formula  space group  lab value  method  bulk modulus K [GPa]
CoCr2TiO6  R3  -  r2SCAN+U  216
Sr2Ag4BiSb3 (strontium silver bismuth antimonide)  No. 115  -  r2SCAN+rVV10  60
AuV2Te6 (gold vanadium telluride)  No. 12  -  r2SCAN+rVV10  40
Ti8Ru3Pd intermetallic  No. 123  -  r2SCAN meta-GGA  169
Mg4OSb2  No. 139  -  r2SCAN meta-GGA  69
LaNi2Zn9 intermetallic  No. 141  -  r2SCAN meta-GGA  103
B2C2Mo3Zr  No. 38  -  r2SCAN meta-GGA  290
CoGa2O8Te  No. 65  -  r2SCAN+U  208
NbRh4Pt4 intermetallic  No. 139  -  r2SCAN meta-GGA  270
ScZr2Cu intermetallic  No. 99  -  r2SCAN meta-GGA  89
TaPd12Al3 intermetallic  No. 123  -  r2SCAN meta-GGA  188
Ba3Zn4 intermetallic  No. 63  -  r2SCAN meta-GGA  22
PbO (lead oxide)  No. 31  PbO (phase not stated): bulk modulus 23.1 GPa  r2SCAN+rVV10  27
LaMgZn4  P6/mmm  -  r2SCAN meta-GGA  68
CrCoPt2  P4/mmm  -  r2SCAN meta-GGA  198
AlCGeSc2  No. 123  -  r2SCAN meta-GGA  117
Ca2ScPt3Ge4 (calcium scandium platinum germanide)  No. 115  -  r2SCAN meta-GGA  104
BCoHO9P2Pb  No. 2  -  r2SCAN+U  70
Yb2AlSi2 (ytterbium aluminum silicide)  No. 127  -  r2SCAN meta-GGA  76
Ca12Bi4N3Se  Im-3m  -  r2SCAN+rVV10  52
TiNbPd4 intermetallic  No. 47  -  r2SCAN meta-GGA  192
Y2Pt8P (yttrium platinum phosphide)  No. 38  -  r2SCAN meta-GGA  178
Fe5Pt3 intermetallic  No. 65  -  r2SCAN meta-GGA  201
Hf2GaN (hafnium gallium nitride)  No. 194  -  r2SCAN meta-GGA  172
La2Pd3Si (lanthanum palladium silicide)  No. 25  -  r2SCAN meta-GGA  89
Sr2MnGaTe5 (strontium manganese gallium telluride)  No. 36  -  r2SCAN+rVV10  28
YAlSn2  P4/mmm  -  r2SCAN meta-GGA  67
CaYAu2In4 intermetallic  No. 38  -  r2SCAN meta-GGA  75
BaZn2O3 (barium zinc oxide)  No. 71  -  r2SCAN meta-GGA  128
half-Heusler HfNiSi  -  -  r2SCAN meta-GGA  166
Ru2PtAl3 intermetallic  No. 65  -  r2SCAN meta-GGA  220
BGdO3  No. 15  BGdO3 (monoclinic pseudo-vaterite, C2/c): bulk modulus 170 GPa (nanostructure, 300 K, synchrotron powder XRD in diamond anvil cell)  r2SCAN meta-GGA  171